Task: estimate the r2SCAN+rVV10 result for Ac2O2Te [I4/mmm].
Answer: volume 24.3 Å³ per atom

Task: estimate the r2SCAN meta-GGA result for Cu1 H2 Pd4 [Immm].
Answer: shear modulus 38 GPa and Young's modulus 106 GPa

Task: estimate the r2SCAN, from the optical spectrum result for N2 Ti1 W1 [P4/mmm].
Answer: plasma energy of the free electrons 8.89 eV

Task: estimate the r2SCAN with independent particles and HSE06's gap, where absorption reaches 1 per μm result for BN [F-43m] (remark: by direct transitions alone, 4.84 eV above the indirect gap).
Answer: photon energy at which absorption reaches 1 per μm 10.65 eV

Task: estimate the time-dependent r2SCAN result for MgBeSiS4 [I-4].
Answer: main peak of electron energy loss by TDDFT 19.3 eV

Task: estimate the r2SCAN with the coupling to phonons result for Ac4 As3 [Pm$\bar{3}$m].
Answer: Sommerfeld coefficient γ in r2SCAN 10.19 mJ/(mol K²)

Task: estimate the DFT (PBEsol) result for C3 Mo2 W2 [P6$_3$/mmc].
Answer: volume 11.1 Å³ per atom

Task: estimate the r2SCAN+D4 result for ordered Ge$_{2.5}$Si$_{3.5}$As [P3m1].
Answer: density 3.88 g/cm³ and energy above competing phases 36 meV/atom

Task: estimate the r2SCAN+rVV10 result for Li1 Mo4 N16 Ta8 [P4/mmm] (substrate: MgO(001)).
Answer: strain at the best simple match to MgO(001) 1.4 %, strain at the best match to MgO(001) that keeps its symmetry 1.4 %, strain at the best simple match to MgO(001) that keeps its symmetry 1.4 % and smallest cell that fits MgO(001) within 2% 35 Å²

Task: estimate the r2SCAN+U result for Cu6 O8 Th1 [Fm$\bar{3}$m].
Answer: largest atomic moment 0.62 μB, magnetisation 0.00 T and lead of parallel spins over the best other order -54 meV per magnetic atom

Q: What does phonons at Γ and the response to a field (r2SCAN+rVV10) give for InGaAs2 [I-42d] (temperature: 300, bands: hse06, carriers: holes, doping: 19)?
A: The static permittivity, as AMSET was given it is 14.7 and the polar phonon's effective energy is 31 meV.

Q: What does r2SCAN's bands fitted to HSE06's (with spin-orbit coupling) give for Ag1 Lu1 Mg1 Te3 [R3m] (temperature: 600, bands: hse06, carriers: electrons, doping: 19)?
A: The band gap of the bands used, in HSE06 with spin-orbit coupling is 1.72 eV.

Q: What does DFT (PBEsol) give for Ge1 S4 Y5 [I4/m]?
A: The net moment is 0.00 μB per atom.

Task: estimate the r2SCAN, at 300 K with vibrations result for Be2 O4 Si1 [I$\bar{4}$].
Answer: volume at 300 K with vibrations by r2SCAN 8.63 Å³ per atom
As measured, Be2 O4 Si1 (R-3) has a volume of 8.82 Å³/atom (diffraction).

Task: estimate the r2SCAN meta-GGA result for Ag2 Ba1 Mg3 [P6/mmm].
Answer: net moment 0.00 μB per atom

Q: What does r2SCAN meta-GGA give for Cu1 Fe2 [I4/mmm]?
A: The net moment is 1.89 μB per atom.

Q: What does Meep, on r2SCAN with the gap of HSE06 give for Bi1 La1 O2 Te1 [Cmcm]?
A: The wire-grid extinction ratio at 248 nm is 32.9 dB and the wire-grid transmittance at 248 nm is 44 %.

Q: What does r2SCAN meta-GGA give for the (10$\bar{1}$3) face of wurtzite InSb?
A: The surface energy is 0.48 J/m².

Q: What does HSE06 with independent particles give for Cu1 Ge2 Ir1 Ti2 [I$\bar{4}$2d] (wavelength: 193)?
A: The absorption coefficient at 193 nm on HSE06's bands is 146.88 per μm and the electronic permittivity by independent particles on HSE06's bands is 17.76.

Task: estimate the HSE06 hybrid DFT result for Ge1 Pb2 Sn1 Te4 [Cm].
Answer: energy of formation -0.30 eV per atom

Task: estimate the r2SCAN meta-GGA result for 2H-CuAlO2 [P63/mmc] (temperature: 300).
Answer: lattice thermal conductivity in its best direction at 300 K by the Boltzmann equation in r2SCAN 78.23 W/(m K), mean lattice thermal conductivity with one isotope of each element at 300 K by the Boltzmann equation in r2SCAN 64.07 W/(m K), share of the heat-carrying phonons' scattering that is by four-phonon collisions at 300 K by the Boltzmann equation in r2SCAN 8.0 %, free path beyond which half of the heat is carried at 300 K by the Boltzmann equation in r2SCAN 73.5 nm, lattice thermal conductivity along a at 300 K by the Boltzmann equation in r2SCAN 55.49 W/(m K) and lattice thermal conductivity along b at 300 K by the Boltzmann equation in r2SCAN 55.49 W/(m K)
Measurements on CuAlO2 (delafossite, R-3m) find a thermal conductivity of 3.5 W/(m K) (298 K, bulk material).

Task: estimate the HSE06 hybrid DFT result for Ho1 Nb3 O6 [P6$_3$22] (temperature: 300).
Answer: lattice thermal conductivity in its best direction at 300 K by the Boltzmann equation in HSE06 36.44 W/(m K), mean lattice thermal conductivity with one isotope of each element at 300 K by the Boltzmann equation in HSE06 27.96 W/(m K), share of the heat-carrying phonons' scattering that is by four-phonon collisions at 300 K by the Boltzmann equation in HSE06 2.8 %, free path beyond which half of the heat is carried at 300 K by the Boltzmann equation in HSE06 37.4 nm, lattice thermal conductivity along a at 300 K by the Boltzmann equation in HSE06 36.44 W/(m K) and lattice thermal conductivity along b at 300 K by the Boltzmann equation in HSE06 36.44 W/(m K)

Q: What does r2SCAN meta-GGA give for Ge5 Mn1 Se1 Te6 [R3m]?
A: The density is 5.90 g/cm³ and the energy above competing phases is 49 meV/atom.

Q: What does Boltzmann equation in r2SCAN+U give for LiAlCr4O8 [F-43m] (temperature: 300)?
A: The mean width of the phonons, as a share of their frequency, at 300 K by the Boltzmann equation in r2SCAN+U is 0.36 % and the share of the lattice thermal conductivity that is tunnelling between modes at 300 K by the Boltzmann equation in r2SCAN+U is 0.58 %.

Task: estimate the r2SCAN meta-GGA result for B2 O4 Sr1 [Pbca].
Answer: electronic permittivity 2.64, lowest optical vibration at Γ 52 cm⁻¹ and highest vibration at Γ, with the longitudinal shift 1588 cm⁻¹

Task: estimate the r2SCAN meta-GGA result for B6 Ir1 Os2 [Pmmn].
Answer: reflectance at 58.4 nm by TDDFT 35.5 %, reflectance at 30.4 nm by TDDFT 1.63 %, depth of absorption at 58.4 nm by TDDFT 5.3 nm and depth of absorption at 30.4 nm by TDDFT 22.7 nm

Q: What does r2SCAN meta-GGA give for Ca2 Mg1 N4 O1 Zn4 [P2$_1$/m]?
A: The computed least direct gap is 1.22 eV.

Q: What does r2SCAN+rVV10 give for Al2 Te3 [Imm2]?
A: The net moment is 0.00 μB per atom.

Task: estimate the HSE06 hybrid DFT result for Ba9 Cd4 Sb8 Te1 [Imm2].
Answer: computed least direct gap 1.08 eV

Q: What does r2SCAN meta-GGA give for the (010) face of Mo5 O8 Sr1 [P2$_1$/c]?
A: The surface energy is 1.25 J/m².

Q: What does r2SCAN meta-GGA give for C3 Nb2 Ti1 [Immm]?
A: The net moment is 0.00 μB per atom.

Task: estimate the HSE06, with r2SCAN's spin-orbit correction result for ordered Sn$_{0.5}$Si$_{0.5}$O$_2$ [I4$_1$/amd] (wavelength: 248, thickness: 2000, diameter: 80, bias: 5, gap: HSE06, bands: semilocal).
Answer: computed band gap in the photodiode 4.26 eV